DFT results

| crystal | symmetry | case | method | remark | result | experiment |
|---|---|---|---|---|---|---|
| orthorhombic GaBiO4 | Cmmm, no. 65 | - | r2SCAN | without LO-TO splitting | top zone-centre optical mode 704 cm^-1 | - |
| tetragonal CuNb2Sb3 | P-4m2, no. 115 | - | LAK | - | D(E) averaged from about 0.2 eV below to about 0.2 eV above E_F 0.562 states/eV per atom | - |
| rhombohedral potassium hexafluorophosphate | R-3, no. 148 | - | r2SCAN | - | volume per atom 13.0 A^3/atom | KPF6 (Pa-3): volume = 14.32 Å³/atom (diffraction) |
| CuCrSe2 | R3m | - | mTASK | - | total magnetic moment per atom 0.75 Bohr magnetons per atom | - |
| orthorhombic TaW | Cmm2, no. 35 | - | PBEsol | - | D(E) averaged from about 0.2 eV below to about 0.2 eV above E_F 0.724 states/eV per atom; polarization-averaged intraband plasma energy 7.085 eV; direction-averaged ρλ 7.285 10⁻¹⁶ Ω m² | - |
| BaAlInSe2Te2 | Ama2 | - | vdW-DF3-opt1 | - | effective mass of electrons 0.38 m_0 | - |
| tetragonal PdNi2Al | P4/mmm, no. 123 | ε_[001] = -0.5%, uniaxial | rSCAN | - | D(E) averaged from about 0.2 eV below to about 0.2 eV above E_F 0.644 states/eV per atom; mean Fermi velocity ⟨v_F⟩ 3.185 10⁵ m/s; electron spin polarization in an energy window around E_F -65.80 %; largest on-site spin moment 0.411 Bohr magnetons | - |
| orthorhombic TaAu3 | Pmmn, no. 59 | - | PBEsol | - | unit-cell edge length a 4.686 Å; lattice parameter b 6.030 Å; unit cell dimension c 4.783 Å; ρ_calc 18.96 g/cm3; nearest-neighbor distance averaged over all atoms 2.778 Å | - |
| cubic Pt6AgSb | Fm-3m, no. 225 | - | HSE06 | - | computed electronic band gap 0.00 eV | - |
| tetragonal BSi2Sb | I-42d, no. 122 | - | r2SCAN | - | formation energy from the elements 0.13 eV per atom | - |
| tetragonal Al3NAs2 | I-4m2, no. 119 | at a pressure of 16 GPa | PBEsol | - | computed electronic band gap 1.03 eV | - |
| tetragonal Ta3W2Mo | P4/mmm, no. 123 | - | SG4 | - | volume per atom 16.5 A^3/atom | - |
| monoclinic NaTl2InBr4 | P2/m, no. 10 | - | r2SCAN | without LO-TO splitting | top zone-centre optical mode 118 cm^-1 | - |
| rhombohedral In4Se3S | R3m, no. 160 | - | HSE06+D3(BJ) | without LO-TO splitting | top zone-centre optical mode 277 cm^-1 | - |
| tetragonal Na2AsF5 | I4mm, no. 107 | - | HSE06 | - | computed electronic band gap 6.55 eV | - |
| cubic ScPdAs | F-43m, no. 216 | - | r2SCAN | without LO-TO splitting | top zone-centre optical mode 229 cm^-1 | - |